Computed values

SnGe3Se2Te2 [Pm], (001) plane strained biaxially by -2%; rev-vdW-DF2; calculated band gap 0.0 eV
RhCo3 [P-6m2]; revPBE; magnetic moment per atom 1.4 μB/atom
Bi2O2S [I4/mmm]; DFT-PBE; mean atomic volume 18 Å^3/atom
quartz (SiO2) [P3_221], +1% uniaxial strain parallel to [1-100]; rigid-ion Morse (force field) (remark: without LO-TO splitting); highest Γ-point phonon frequency 1052 cm-1; vs lab value: unstrained SiO2 (P3221): highest zone-centre phonon = 1157 cm⁻¹ (1.5 K, infrared reflectivity fit)
Cd2V2O7 (cadmium vanadium oxide) [C2/m], (001) plane strained biaxially by -2.4%; DFT-HSE06; calculated minimum direct band gap 4.005 eV
ScInGa2O6 [Cm], +1% biaxial strain in the (001) plane; DFT-PBE; effective mass of electrons 0.26 m₀
Si2CN4 [Aea2], +1.2% biaxial strain in the (001) plane; DFT-PBEsol; mean atomic volume 14 Å^3/atom
SrNiO2 (strontium nickel oxide) [Cmcm], non-spin-polarized; DFT-r2SCAN (remark: doubtful: it includes the strain energy of another functional's geometry); energy with respect to the ferromagnetically initialized state -0.55 meV per Ni atom
ZrSSe [P3m1]; r2SCAN+rVV10 (remark: doubtful: it includes the strain energy of another functional's geometry); formation enthalpy -1.7 eV atom⁻¹
In3GaTe2Se2 [P3m1], +0.8% uniaxial strain along [11-20]; PBE+D3(BJ); mean transverse normal strain -0.211 %
Cs2NaAlF6 (cesium sodium aluminum fluoride) [Fm-3m]; DFT-HSE06; calculated minimum direct band gap 9.837 eV
Ba2CeTiO6 (barium cerium titanium oxide) [P4/mmm]; MACE-MPA-0 (machine-learned potential); mean atomic volume 15 Å^3/atom
TlCuZrN2 [P-4m2], on the lattice of TlCuTiN2; DFT-r2SCAN; calculated minimum direct band gap 0.173 eV
Ge2TeSe, sheet, ε = +2% along the shortest lattice translation, zero transverse strain; HSE06@PBE; calculated minimum direct band gap 1.285 eV
Al4AsP3 [P-43m], on the lattice of Ga4AsP3; GW (G₀W₀@PBE); calculated band gap 1.9 eV
VRb4SbO5 [Cm]; PBE+U; magnetic moment per atom 0.0 μB/atom
Ta3HfC2P2 [P3m1]; MACE-MPA-0 (machine-learned potential); mean atomic volume 14 Å^3/atom
Pb4Cd4S7Se [Cm]; DFT (LDA); effective mass of electrons 0.87 m₀
In3GaP4 (indium gallium phosphide) [R3m], +1.5% uniaxial strain parallel to [0001]; DFT (LDA); calculated band gap 0.4 eV; vs lab value: In0.75Ga0.25P (P63mc): band gap = 1.6 eV (nanostructure, 10 K, photoluminescence assigned to band-to-band emission)
Sr3HfZr2O9 (strontium hafnium zirconium oxide) [P4/mmm]; DFT-r2SCAN; formation enthalpy -3.6 eV atom⁻¹
MoSTe [R3m], (0001) plane strained biaxially by -0.8%; HSE06@PBE; calculated band gap 0.9 eV
BiScO3 (bismuth scandium oxide) [R3c]; DFT-PBEsol; a-axis length 5.709 angstrom; c-axis length 14.30 angstrom; volumetric mass density 7.453 g/cm³; ⟨d_NN⟩ 2.105 angstrom
SrAl2ZrO6 (strontium aluminum zirconium oxide) [Imm2]; MACE-MPA-0 (machine-learned potential); min. optical phonon freq. at Γ (imag. as negative) -187.8 cm-1
InGaSb2 (indium gallium antimonide) [P3m1]; r2SCAN+D4 (remark: doubtful: it includes the strain energy of another functional's geometry); formation enthalpy -0.2 eV atom⁻¹